| crystal | symmetry | case | method | volume [Å³/atom] | lab value |
|---|---|---|---|---|---|
| monoclinic C10H4Br2N4S4 | P21/c | - | rVV10 | 14.9 | volume = 15.41 Å³/atom (296 K, diffraction) |
| tetragonal Ta5Zr2 | I4/mmm | - | PET-OMAD-S (machine-learned potential) | 18.9 | - |
| triclinic C18H12Br4 | P-1 | 8 GPa | r2SCAN+D4 | 9.4 | - |
| orthorhombic Ag2Al | Cmmm | uniaxial strain ∥ [010]: +1% | r²SCAN | 16.5 | - |
| okayamalite (B2Ca2O7Si) | - | uniaxial strain ∥ [100]: -2% | PBEsol | 10.0 | unstrained B2Ca2O7Si (P-421m): volume = 10.19 Å³/atom (diffraction) |
| SnBi2ZrO6 | R3 | - | PBEsol | 15.0 | - |
| orthorhombic O3PbW | Cmmm | - | r2SCAN-L | 13.0 | - |
| orthorhombic Ga2Gd9Zn | Cmmm | - | PBEsol+U | 27.2 | - |